[PBE+D3(BJ)] Lu1 Rb1 Se2 [No. 166], (11-20) face, 6.2 Å slab: valence band maximum below the vacuum level = 3.94 eV
[hybrid DFT (HSE06)] AlN (aluminium nitride), two-dimensional crystal: valence band maximum below the vacuum level = 6.13 eV
[DFT (PBE)] In2PSb [R3m], (11-20) surface, 6.7 Å film: valence band maximum below the vacuum level = 4.86 eV
[DFT (PBE)] Al2 As1 P1 [No. 156], (11-20) face, 3.9 Å slab: valence band maximum below the vacuum level = 5.89 eV
[DFT (r2SCAN)] Ge1 O4 Sn1 [No. 109], (1 1 0) face, 9.4 Å slab: valence band maximum below the vacuum level = 8.41 eV
[DFT (r2SCAN)] K1 La1 O4 Ti1 [No. 129], (1 0 0) face, 7.6 Å slab: valence band maximum below the vacuum level = 4.79 eV
[DFT (r2SCAN)] HfO₂ (hafnium(IV) oxide) [No. 12], (1 0 0) face, 6.3 Å slab: valence band maximum below the vacuum level = 5.86 eV
[DFT (PBE)] orthorhombic MgSiN2 [Pna21], (010) surface, 6.5 Å film: valence band maximum below the vacuum level = 5.39 eV
[HSE06@PBE] 2H-WTe2 [P63/mmc], sheet, 1 layer: valence band maximum below the vacuum level = 4.83 eV
[PBE0@PBE] β-YPS [No. 12], (1 1 0) face, 10.7 Å slab: valence band maximum below the vacuum level = 8.04 eV
[DFT (PBEsol)] cuprite-type disilver oxide, (1 1 1) face, 8.2 Å slab: valence band maximum below the vacuum level = 5.14 eV
[DFT-LDA] Al1 In2 Sb3 [No. 156], (11-20) face, 9.1 Å slab: valence band maximum below the vacuum level = 4.76 eV
[DFT (PBEsol)] As4 Se3 Te3, two-dimensional crystal (remark: doubtful): valence band maximum below the vacuum level = 4.65 eV
[DFT (PBE)] TiSiC2 [P3m1], (11-20) surface, 8.1 Å film: valence band maximum below the vacuum level = 4.32 eV
[DFT (PBE)] zinc-blende cadmium(II) telluride, (1 1 0) face, 9.2 Å slab: valence band maximum below the vacuum level = 5.24 eV; vs measured: ionisation energy = 5.78 eV ((110) face)
[PBE+D3(BJ)] Cd₂SnO₄ (dicadmium stannate) [No. 55], (0 1 0) face, 5.0 Å slab: valence band maximum below the vacuum level = 5.62 eV
[DFT (r2SCAN)] In4 S1 Se2 Te1, two-dimensional crystal (remark: doubtful): valence band maximum below the vacuum level = 6.02 eV
[DFT (PBEsol)] scheelite hafnium germanate, (0 0 1) face, 10.5 Å slab: valence band maximum below the vacuum level = 7.62 eV
[hybrid DFT (HSE06)] Ag1 Cu3 O2 [No. 166], (0001) face, 9.2 Å slab: valence band maximum below the vacuum level = 6.19 eV
[DFT (r2SCAN)] S3 Se1 Sn2, two-dimensional crystal: valence band maximum below the vacuum level = 6.58 eV
[rev-vdW-DF2] HfZrO4 [Cmmm], (100) surface, 13.8 Å film: valence band maximum below the vacuum level = 7.61 eV
[PW91] Ge1 O4 Si1 [No. 14], (0 1 0) face, 8.7 Å slab: valence band maximum below the vacuum level = 8.37 eV
[DFT (PBEsol)] MgZn2SeTe2 [Imm2], (010) surface, 8.6 Å film: valence band maximum below the vacuum level = 5.38 eV
[hybrid DFT (HSE06)] Bi1 Sb1 Se1 Te2 [No. 10], two-dimensional crystal, 1-layer: valence band maximum below the vacuum level = 5.47 eV